[DFT-r2SCAN] cubic SnSi23 (#223): net moment = 0.00 μB/atom
[r2SCAN+rVV10] C54 titanium digermanide (#70): net moment = 0.00 μB/atom
[DFT-r2SCAN] tetragonal Mn3Al5 (#123): net moment = 0.00 μB/atom
[r2SCAN+U] triclinic Sr4Mg4HgCo3(PO4)8 (#1) (remark: the magnetic order is undecided): net moment = 0.06 μB/atom
[r2SCAN+U] orthorhombic YTiNbO6 (#33): net moment = 0.00 μB/atom
[DFT-r2SCAN] tetragonal BaMg6Si2 (#123): net moment = 0.00 μB/atom
[r2SCANh] tetragonal LuTi15O32 (#115) (remark: the magnetic order is undecided): net moment = 0.02 μB/atom
[r2SCAN+U] triclinic Lu16Cu15NbO48 (#2) (remark: the magnetic order is undecided): net moment = 0.03 μB/atom
[r2SCANh] MgBe15Te8S8 (C2): net moment = 0.00 μB/atom
[DFT-PBEsol] tetragonal CaRu2B2 (#139): net moment = 0.00 μB/atom
[DFT-PBEsol] orthorhombic La2Ni (#62): net moment = 0.00 μB/atom
[r2SCANh] tetragonal Bi7Ga16AsS32 (#79): net moment = 0.00 μB/atom
[DFT-r2SCAN] tetragonal ScTi2TaRu4 (#123): net moment = 0.00 μB/atom
[r2SCAN+rVV10] triclinic In17NbSe27 (#1): net moment = 0.00 μB/atom
[DFT-HSE06] monoclinic KTl7S8O24F8 (#8): net moment = 0.00 μB/atom
[DFT-HSE06] calcite-type iron borate: net moment = 0.00 μB/atom
[DFT-HSE06] GaAl3P4 (P-43m): net moment = 0.00 μB/atom
[r2SCAN+rVV10] Co(C5H3ON4)(N3)·H2O (P21/c) (remark: the magnetic order is undecided): net moment = 0.15 μB/atom
[DFT-r2SCAN] Sr12Co10O27 (P1) (remark: the magnetic order is undecided): net moment = 0.08 μB/atom
[r2SCAN+rVV10] Ca3N2 (Ia-3): net moment = 0.00 μB/atom
[DFT-r2SCAN] monoclinic LaCu11Al (#12): net moment = 0.00 μB/atom
[DFT-r2SCAN] orthorhombic ScCu2In5 (#63): net moment = 0.00 μB/atom
[r2SCAN+rVV10] Pd4AuIn (P4/mmm): net moment = 0.00 μB/atom
[DFT-HSE06] pyrochlore Lu2Mn2O7: net moment = 0.55 μB/atom; vs experiment: saturation moment per atom = 0.4727 μB (powder, 5 K, magnetization versus field)